Crystal  Space group  Case  Theory  Remark  Volume per atom [A^3/atom]  lab value
YAlN2  R-3m  -  DFT (PBEsol)  -  11.3  -
Ca4PSbO  I4mm  -  DFT (PBEsol)  -  23.2  -
Lu4Se3S  Pm-3m  -  DFT (PBE)  -  21.7  -
K2SnI6  P4/mnc  -  MACE-MPA-0 (machine-learned potential)  -  44.6  -
Mg2CdZn3O6  Cm  ε_[001] = -0.75%, uniaxial  DFT (r2SCAN)  -  12.4  -
LiCuPbN2  P-4m2  at 8 GPa  DFT (LDA)  -  11.8  -
Mo4SSe7  P3m1  biaxially strained by -0.5% in the (0001) plane  GFN1-xTB (tight binding)  doubtful: it relaxed to a cell whose proportions differ from the given one's by over 8%  19.8  -
K2ZnCrF7  Imma  -  PBE+U  -  15.1  -
Pb2SnO3  P2_1/m  ε_[100] = -2.4%, uniaxial  rev-vdW-DF2  -  19.3  -
wurtzite indium monophosphide  -  -  PBEsol+D3(BJ)  -  25.1  InP (F-43m): volume = 25.03 Å³/atom (diffraction)
NbSiC2  R3m  ε_[1-100] = +0.75%, uniaxial  DFT (PBEsol)  -  12.2  -
rock-salt vanadium(IV) carbide  -  P = 6 GPa  DFT (LDA)  -  8.5  VC (Fm-3m) at ambient pressure: volume = 9.14 Å³/atom (diffraction)